Calculated properties

tetragonal Cs2ClBr (#123), +1.5% isotropic strain within the (001) plane
functional: r²SCAN
calculated band gap: 5.25 eV

rutile (TiO2), ε = +3% along [001], all other strain components zero
functional: GFN1-xTB (tight binding)
calculated band gap: 1.45 eV
experiment: unstrained TiO2 (rutile, P42/mnm): band gap = 3.0 eV (direct)

cubic Pt3Sb2Se2 (#199)
functional: r²SCAN
calculated band gap: 0.00 eV

monoclinic InGaO3 (#12)
functional: r²SCAN
calculated band gap: 2.31 eV
experiment: band gap = 3.3 eV (β-Ga2O3 type, approximate)

monoclinic Al3B5N8 (#5), +1.5% isotropic strain within the (100) plane
functional: rev-vdW-DF2
calculated band gap: 2.92 eV

CuAu-ordered InGaSb2, [110]–[001] shear strain: +1.8%
functional: r²SCAN
remark: doubtful: so small a gap may close between the k-points
calculated band gap: 0.06 eV
experiment: unstrained Ga0.5In0.5Sb (alloy, F-43m): band gap = 0.34 eV

orthorhombic ZrTiO4 (#65)
functional: optB88-vdW
calculated band gap: 2.15 eV
experiment: ZrTiO4 (alloy, Pbcn): band gap = 3.65 eV (diffuse reflectance at room temperature)

trigonal HfGe2SiO8 (#156)
functional: HSE06
calculated band gap: 5.12 eV

rhombohedral BiCu3S3 (#148)
functional: PBEsol
calculated band gap: 0.63 eV
experiment: BiCu3S3 (wittichenite, P212121): band gap = 1.2 eV

monoclinic Mg2SnGeN4 (#7), ε_[001] = +1%, uniaxial
functional: HSE06@PBE
calculated band gap: 2.98 eV

InS, sheet, ε_biax = +0.8% in plane
functional: HSE06
calculated band gap: 2.78 eV

monoclinic ZrTiSi2 (#6)
functional: rSCAN
calculated band gap: 0.00 eV

monoclinic Hf3Zr3N4O6 (#8), ε_[010] = +2%, uniaxial
functional: HSE06@PBE
calculated band gap: 4.32 eV

rock salt NaBr (#225)
functional: RPBE
calculated band gap: 4.14 eV
experiment: band gap = 7.1 eV

trigonal InGaAs2 (#156)
functional: HSE06
calculated band gap: 0.44 eV
experiment: Ga0.5In0.5As (alloy, F-43m): band gap = 0.75 eV

orthorhombic Fe2GaN3 (#44), +1.2% isotropic strain within the (100) plane
functional: r²SCAN
calculated band gap: 0.00 eV

cubic Ca3AsSb (#221)
functional: GW (G0W0@PBE)
calculated band gap: 0.97 eV

trigonal AgNiSn2 (#164)
functional: PBEsol
calculated band gap: 0.00 eV

tetragonal In2SbAs (#115)
functional: HSEsol
calculated band gap: 0.00 eV
experiment: InAs0.50Sb0.50 (alloy, zinc blende, F-43m): band gap = 0.11 eV (film, 5 K, magneto-infrared transmission)

triclinic PtSn3P2 (#1)
functional: PBE
calculated band gap: 0.00 eV

hexagonal Na3As (#194)
functional: PBE0
calculated band gap: 1.40 eV

wurtzite InSb (P63mc), +3.6% uniaxial strain along [11-20]
functional: PBE
calculated band gap: 0.00 eV
experiment: unstrained InSb (sphalerite, F-43m): band gap = 0.17 eV (300 K, direct)

marcasite-type RuP2 (#58)
functional: GW (G0W0@PBE)
calculated band gap: 0.69 eV
experiment: optical gap = 0.8 eV (single crystal, 298 K, contains 0.85 wt% Sn from flux, optical absorption edge)

RbPbI2Br (Pmmm), at 8 GPa
functional: GW (G0W0@PBEsol)
calculated band gap: 0.94 eV